First-principles data

[r²SCAN+rVV10] trigonal CSi₃O₈ [#156]: formation energy = -2.35 eV/atom
[PET-MAD-S 1.6 (machine-learned potential)] Zr2N2S [P63/mmc]: mean atomic volume = 14.6 Å^3/atom; vs expt.: volume = 14.47 Å³/atom (diffraction)
[GGA-PBE] orthorhombic ZrMn₂Fe₄Al₆ [#71]: a = 4.952 angstrom, unit-cell parameter b = 8.427 angstrom, unit-cell edge length c = 8.662 angstrom
[PBEsol+D3(BJ)] triclinic H₂ZnSO₅ [#2] (remark: doubtful: the differences between the cells may be largely numerical noise or rounding): harmonic average of the effective mass of holes over crystal directions = 2.056 m₀